hexagonal gallium monosulfide, Hg replacing Ga (HgGa), 6.25% Hg substitution by PBE0 (remark: doubtful) => calculated largest gap near EF 1.845 eV, net spin magnetization integrated over the cell 0.500 μB, highest spin moment of any atom 0.066 μB; vs lab value: undoped GaS (beta polytype, hexagonal, P63/mmc): band gap 2.59 eV (77 K)
NaBiSn2O6 [R3, rhombohedral] by PBE0@PBE => calculated largest gap near EF 3.793 eV, calculated energy gap between occupied and unoccupied states 3.793 eV
Na2PdC2 [P-3m1], neutral C vacancy, 30-atom cell by PBE (remark: doubtful) => calculated largest gap near EF 0.318 eV; vs lab value: undoped Na2PdC2 (P-3m1): smallest direct gap 2.09 eV (powder, diffuse reflectance)
ordered MgS0.375Se0.625 [R3m, rhombohedral] by HSE06 => calculated largest gap near EF 3.688 eV, calculated energy gap between occupied and unoccupied states 3.688 eV
montroydite (mercury monoxide) [Pnma, orthorhombic] by PBE+D3(BJ) => calculated largest gap near EF 1.109 eV, calculated energy gap between occupied and unoccupied states 1.109 eV; vs lab value: band gap 2.2 eV (at an unstated temperature)
Ge5Si [Imm2, orthorhombic], neutral Si-on-Ge antisite (SiGe) (next to 2 Ge and 2 Si), 54-atom simulation cell, -0.75% equibiaxial strain parallel to (001) by r²SCAN => calculated largest gap near EF 0.661 eV, calculated energy gap between occupied and unoccupied states 0.661 eV
Ba2LaTaO6 [R-3], neutral Ba vacancy, 30-atom cell by r2SCAN+D3(BJ) => calculated largest gap near EF 4.094 eV, calculated energy gap between occupied and unoccupied states 0.000 eV
w-boron nitride [P63mc, hexagonal] by HSE06@PBE => calculated largest gap near EF 6.573 eV, calculated energy gap between occupied and unoccupied states 6.573 eV; vs lab value: BN (hexagonal, P63/mmc): band gap 5.9 eV (direct)
Hf2ZrTiO8 [P-42m, tetragonal], neutral O vacancy (VO) (4-fold site), periodic cell with 24 atoms by PBEsol => calculated largest gap near EF 2.443 eV, calculated energy gap between occupied and unoccupied states 0.741 eV
Cd5S2SeTe2 [Cm, monoclinic] by r²SCAN => calculated largest gap near EF 0.448 eV, calculated energy gap between occupied and unoccupied states 0.448 eV
BeZn3S3Se [P3m1, trigonal], neutral Zn vacancy (VZn) (site 2 of 3), periodic cell with 32 atoms by PBEsol => calculated largest gap near EF 2.321 eV, calculated energy gap between occupied and unoccupied states 0.000 eV
MnS [R-3m], Se substituting for S, 1 in 14 by LAK => calculated largest gap near EF 1.722 eV, calculated energy gap between occupied and unoccupied states 1.722 eV
InGaAl2N4 [Pm] by PBEsol => calculated largest gap near EF 1.814 eV, calculated energy gap between occupied and unoccupied states 1.814 eV
ordered Ge0.4Si0.6 [Cm, monoclinic] by LDA (remark: doubtful: the k-points may have missed a band edge, or a crossing of bands) => calculated largest gap near EF 0.569 eV, calculated energy gap between occupied and unoccupied states 0.569 eV
ordered Ge0.75Si0.25O2 [Immm, orthorhombic] by PBE0@PBE => calculated largest gap near EF 4.506 eV, calculated energy gap between occupied and unoccupied states 4.506 eV
chalcopyrite magnesium silicon arsenide [I-42d, tetragonal] by r²SCAN => calculated largest gap near EF 1.473 eV, calculated energy gap between occupied and unoccupied states 1.473 eV; vs lab value: band gap 1.83 eV
HfZrSi2O8 [I-4m2, tetragonal], neutral O vacancy (VO) (site 2 of 2), periodic cell with 36 atoms by PBEsol => calculated largest gap near EF 2.775 eV, calculated energy gap between occupied and unoccupied states 2.775 eV
W4SSe7 [P3m1], neutral S interstitial, 36-atom cell by GFN1-xTB (tight binding) => calculated largest gap near EF 0.593 eV, calculated energy gap between occupied and unoccupied states 0.593 eV
In5GaP6 [P3m1, trigonal] by revPBE+SOC => calculated largest gap near EF 0.425 eV, calculated energy gap between occupied and unoccupied states 0.425 eV
ordered Mg0.5Hg0.5S [R3m, rhombohedral] by B3LYP => calculated largest gap near EF 2.137 eV, calculated energy gap between occupied and unoccupied states 2.137 eV
In2GaAlO6 [P-6m2, hexagonal] by mBJ => calculated largest gap near EF 3.897 eV, calculated energy gap between occupied and unoccupied states 3.897 eV
ordered GaSe0.75S0.25 [P3m1, trigonal], Si replacing Ga (SiGa) (site 3 of 4), 6.25% Si substitution by rev-vdW-DF2 => calculated largest gap near EF 0.609 eV, calculated energy gap between occupied and unoccupied states 0.000 eV
ordered ZnS0.5Se0.5 [P3m1, trigonal], Al replacing Zn (AlZn) (site 3 of 6), 5.56% Al substitution by PBEsol => calculated largest gap near EF 1.219 eV, calculated energy gap between occupied and unoccupied states 0.000 eV
Cd3SSeTe [P3m1] by HSEsol => calculated largest gap near EF 0.750 eV, calculated energy gap between occupied and unoccupied states 0.750 eV
galena (PbS) [Fm-3m] by HSE06 => calculated largest gap near EF 0.710 eV, calculated energy gap between occupied and unoccupied states 0.710 eV; vs lab value: band gap 0.41 eV (bulk)
silicon monophosphide, neutral P vacancy (VP) (site 2 of 3) in a sheet, periodic cell with 36 atoms by LAK => calculated largest gap near EF 0.869 eV, calculated energy gap between occupied and unoccupied states 0.000 eV
HfGe3O8 [Cmmm] by LDA => calculated largest gap near EF 1.888 eV, calculated energy gap between occupied and unoccupied states 1.888 eV
monoclinic HfO2 [P21/c], neutral Hf vacancy, 24-atom cell by AM05 => calculated largest gap near EF 3.746 eV, calculated energy gap between occupied and unoccupied states 0.000 eV; vs lab value: undoped HfO2 (monoclinic, P21/c): band gap 5.8 eV
ordered Ga0.75Al0.25As [Pmm2, orthorhombic] by HSE06@PBE => calculated largest gap near EF 1.473 eV, calculated energy gap between occupied and unoccupied states 1.473 eV; vs lab value: Ga0.75Al0.25As (alloy, F-43m): band gap 1.81 eV (film, 300 K, direct, reflectivity)
8H-ZnS [P63mc] by HSE06@PBE => calculated largest gap near EF 3.191 eV, calculated energy gap between occupied and unoccupied states 3.191 eV; vs lab value: band gap 3.83 eV (8H)
orthorhombic silicon(IV) sulfide, Al replacing Si (AlSi), 1-in-16 replacement by r2SCAN+D3(BJ) => calculated largest gap near EF 3.045 eV, calculated energy gap between occupied and unoccupied states 0.000 eV
Pb3ZrTi2O9 [P4mm, tetragonal], neutral O vacancy (VO) (site 1 of 6), periodic cell with 30 atoms by PBE => calculated largest gap near EF 0.969 eV, calculated energy gap between occupied and unoccupied states 0.664 eV